Calculated properties

formula	symmetry	case	method	remark	result	observed
AlGaZn2Li4	#115	spin-orbit: if heavy	phonons alone in r²SCAN, at 300 K	-	phonon-limited resistivity at 300 K 7.16 μΩ cm; mean free path of electrons at 300 K in r2SCAN, with any correction for spin-orbit coupling 16.0 nm	-
ZnCu2Mg	#225	-	r²SCAN	-	volume 13.5 Å³ per atom	-
Ag2SrSiSe4	#40	-	Meep, on r²SCAN with the gap of HSE06	-	wire-grid extinction ratio at 248 nm 58.9 dB; wire-grid transmittance at 248 nm 41 %	-
Y3N2S	#164	-	r²SCAN	-	shear modulus 96 GPa; Young's modulus 234 GPa	-
C12H11BNF3	#1	-	G₀W₀@r²SCAN, before the exciton	-	calculated band gap by G0W0, before the exciton 3.76 eV	-
LaCa6N2	#164	-	vdW-DF-cx	-	formation energy -0.59 eV per atom	-
CuNd2SbSe5	#62	-	r²SCAN+rVV10	-	static dielectric constant 39.1	-
Al2Au2SrBa2O5	#1	-	r²SCAN	-	lattice thermal conductivity in r2SCAN at 300 K in the best direction 0.94 W/(m K)	-
Ag	Fm-3m	-	r²SCAN	-	bulk modulus 103 GPa	bulk modulus 102 GPa
MgSi10C10	R3m	(11-23) surface	GGA-PBEsol	may be polar	surface energy 3.06 J/m²	-
CdSnN2	Pna21	-	r²SCAN+rVV10	-	formation energy 0.05 eV per atom	-
BeZn3S4	#121	temperature: 300	r²SCAN	-	lattice thermal conductivity in its best direction at 300 K by the Boltzmann equation in r2SCAN 19.74 W/(m K); mean lattice thermal conductivity with one isotope of each element at 300 K by the Boltzmann equation in r2SCAN 20.14 W/(m K); share of the heat-carrying phonons' scattering that is by four-phonon collisions at 300 K by the Boltzmann equation in r2SCAN 9.2 %; free path beyond which half of the heat is carried at 300 K by the Boltzmann equation in r2SCAN 242.7 nm; lattice thermal conductivity along a at 300 K by the Boltzmann equation in r2SCAN 18.53 W/(m K); lattice thermal conductivity along b at 300 K by the Boltzmann equation in r2SCAN 18.53 W/(m K)	-
RuRe5B12	#189	-	r²SCAN	-	magnetic moment 0.00 μB per atom	-
CuNiCaP2	#119	-	GGA-PBEsol	-	phonon-limited resistivity at 300 K along the best direction 10.48 μΩ cm; ratio of the highest to the lowest resistivity by direction 1.27; phonon-limited resistivity at 77 K by Ziman's formula 1.52 μΩ cm; rise of the phonon-limited resistivity with temperature at 300 K 0.386 % per K; Drude lifetime of the electrons at 300 K 21.6 fs; plasma energy in PBEsol 4.31 eV	-
Bi2Sn2PbAu3Pt2Sc5	#186	-	HSE	-	formation energy -0.78 eV per atom	-
InMg2AgTe4	#121	-	HSE06 with independent particles	-	electronic permittivity by independent particles on HSE06's bands 6.25; absorption coefficient at 248 nm on HSE06's bands 76.68 per μm	-
Be3Zn2Si5N10	#7	-	HSE	-	calculated band gap 5.37 eV	-
AuCu9Ca2	#65	-	r²SCAN	-	density 7.69 g/cm³; energy above competing phases 28 meV/atom; cohesive energy 3.72 eV/atom; states at Fermi level 0.36 per eV per atom	-
Cu2Ti3O	#213	-	r²SCAN	-	width of the hyperbolic range of photon energy 0.00 eV; chroma C* 1; lightness L* 77; redness a* 1; yellowness b* 0.0; least plasma energy over polarisations 1.07 eV	-
Cu3AgP8	P21	-	GGA-PBEsol	-	magnetic moment 0.00 μB per atom	-
Ti5Sb3	#193	(10-12)-oriented surface	r²SCAN	-	work function 4.08 eV	-
ErHS	P-6m2	-	TASK	4f levels left out	calculated excess of the least direct gap over the band gap in TASK 0.42 eV	-
h-MgO	P63/mmc	no spin	r²SCAN	-	formation energy -2.91 eV per atom	MgO (Fm-3m): formation enthalpy -601.7 kJ/mol (298 K, Kubaschewski thermochemical tables)
PtCo3Fe8	#139	(001)-oriented surface	r²SCAN	-	surface energy 2.58 J/m²	-